Calculated properties

According to r2SCAN+rVV10, mercuric silicofluoride in R-3 has a modulus of rigidity of 17 GPa and a Young's modulus (Y) of 45 GPa.
At the r2SCAN level, Ba3ThSnS7 in P6_3 shows a formation energy of -1.91 eV per atom.
At the r2SCAN level, Sr8Fe3N8 in C2/m shows a largest local moment of 2.56 μ_B, a magnetization of 0.00 T, an absolute value of the spin polarization at EF of 0.0 % and a min(E_non-FM) − EFM of -5 meV per magnetic atom.
According to r2SCAN+rVV10, Y4C3 in I-43d has a magnetic moment of 0.00 μB per atom.
According to r2SCAN, AuTe2I in Pmma has a formation energy of -0.13 eV per atom.
At the r2SCAN level, K4RhO4 in I4/m shows a calculated band gap of 1.28 eV.
Experiment gives BPO4 (P3121) a volume of 9.48 Å³/atom (diffraction). At the r2SCAN level, quartz-type BPO4 in P3121 shows a mean atomic volume of 9.6 Å³/atom.
At the r2SCAN linear response, Monte Carlo level, CuFeO(AsO4) in C2/c (transition: Néel) shows a T_N (linear response) of 263 K.
At the PBEsol level, Rb2NaMoF6 in Fm-3m shows a magnetic moment of 0.00 μB per atom.
According to r2SCAN+U+rVV10, TiVBr6 in C2 has a degree of spin polarisation of a current flowing in the best direction of 0.0 %, a maximal altermagnetic spin-splitting energy of 0.00 eV, an average AM spin splitting of 0.000 eV and a stabilization energy of the best altermagnetic state over the best non-altermagnetic state of -1.2 meV per magnetic atom.
According to r2SCAN+rVV10, BaAg2SnTe4 in I222 has a magnetic moment of 0.00 μB per atom.
In the lab, TiBO3 (R-3c) shows a volume of 9.42 Å³/atom (diffraction). At the r2SCANh level, TiBO3 in C2/c shows a mean atomic volume of 9.4 Å³/atom.
According to r2SCAN+U, Hg2Mn3O8 in C2/m has a mean atomic volume of 11.7 Å³/atom.
At the r2SCAN level, RaHfO3 in Pm-3m shows a mean atomic volume of 15.0 Å³/atom.
According to r2SCAN, NiVN in P3m1 has a ρ_calc of 7.20 g/cm3, an energy relative to competing phases of 245 meV per atom, an E_coh per atom of 5.36 eV per atom and a density of states at the Fermi level of 0.62 per eV per atom.
At the r2SCAN+rVV10 level, SrHf2Se4 in Cmcm shows a ρ_calc of 7.54 g/cm3, an energy relative to competing phases of 104 meV per atom, an E_coh per atom of 5.37 eV per atom and a density of states at the Fermi level of 0.32 per eV per atom.
At the r2SCAN level, CdTl3 in Pm-3m shows a formation energy of 0.06 eV per atom.
According to r2SCAN, KV3Te3 in P-1 has a ρ_calc of 5.06 g/cm3, an energy relative to competing phases of 7 meV per atom and an E_coh per atom of 3.81 eV per atom.
According to r2SCAN+rVV10, rhodium monotelluride in R-3m has a formation energy of -0.16 eV per atom.
At the r2SCAN+U level, La2Ti4O11 in C2/m shows a formation energy of -3.50 eV per atom.
According to r2SCAN+U, Cs2CrO3 in Cmce has a formation energy of -1.97 eV per atom.
At the r2SCAN+rVV10 level, dithallium sulfide in P-3m1 shows a magnetic moment of 0.00 μB per atom.
According to G0W0 with spin-orbit coupling, Cs2RaBaBr6 in Fm-3m has a calculated band gap of 6.76 eV.
At the r2SCAN level, Sm4Tl3Si2 in Cmmm (remark: 4f moments left out) shows a magnetic moment of 0.00 μB per atom.
At the r2SCANh level, LiLuMo2O8 in P2 shows a mean atomic volume of 11.9 Å³/atom.
According to r2SCAN, BaNiF6 in R-3m has a B0 of 59 GPa.
At the r2SCAN level, K2CuF5 in Pnma shows a ρ_calc of 3.44 g/cm3, an energy relative to competing phases of -39 meV per atom and an E_coh per atom of 3.71 eV per atom.
According to PBE, CrAsTe in P2_13 has a largest local moment of 2.82 μ_B, a magnetization of 0.54 T and a min(E_non-FM) − EFM of 69 meV per magnetic atom.
According to r2SCAN+rVV10, Rb2Se2 in P-62m has a magnetic moment of 0.00 μB per atom.
At the r2SCAN+U level, Fe4NbO8 in Cc shows a formation energy of -2.00 eV per atom.
At the r2SCAN+rVV10 level, CuNb2S4 in P3m1 shows a ρ_calc of 5.05 g/cm3, an E_coh per atom of 5.39 eV per atom and a density of states at the Fermi level of 0.36 per eV per atom.
According to HSE06, BeCO3·H2O in Cc has a formation energy of -1.64 eV per atom.